Simulation summary

1. LiGe3P3 in Pmc21: GGA-PBE V/N 21.1 A^3/atom
2. ordered Ta₀.₅Nb₀.₅ in No. 221: MACE-MPA-0 (machine-learned potential) V/N 18.3 A^3/atom
3. NiSiN₂ in No. 156: GGA-PBEsol V/N 9.7 A^3/atom
4. CaCdF₄ in No. 166: SevenNet-0 (machine-learned potential) V/N 13.9 A^3/atom
5. lithiophilite (LiMnPO₄): SevenNet-0 (machine-learned potential) (remark: not the ground state) V/N 11.2 A^3/atom; vs measured: volume = 10.81 Å³/atom (diffraction)
6. cubic perovskite PbSnO₃: LDA V/N 13.2 A^3/atom; vs measured: PbSnO3 (Fd-3m): volume = 15.39 Å³/atom (diffraction)
7. BAl₂As₂Sb in No. 156: GGA-PBEsol V/N 21.8 A^3/atom
8. Hf4ZrCN4 in R3m, +2% biaxial strain in the (0001) plane: PET-MAD-S 1.6 (machine-learned potential) V/N 12.2 A^3/atom
9. ordered Mg₀.₅Cd₀.₅Se in No. 160: GGA-PBEsol V/N 27.2 A^3/atom
10. corundum-type In₂O₃: r²SCAN V/N 12.8 A^3/atom; vs measured: volume = 12.61 Å³/atom (diffraction)
11. Ga₂AlN₃ in No. 156, P3m1 configuration, 17% heteroatomic pairs: GGA-PBEsol V/N 11.1 A^3/atom
12. ordered Na₀.₅Li₀.₅Se in No. 156, P3m1 configuration, 25% heteroatomic pairs: PET-OMat-S (machine-learned potential) V/N 23.1 A^3/atom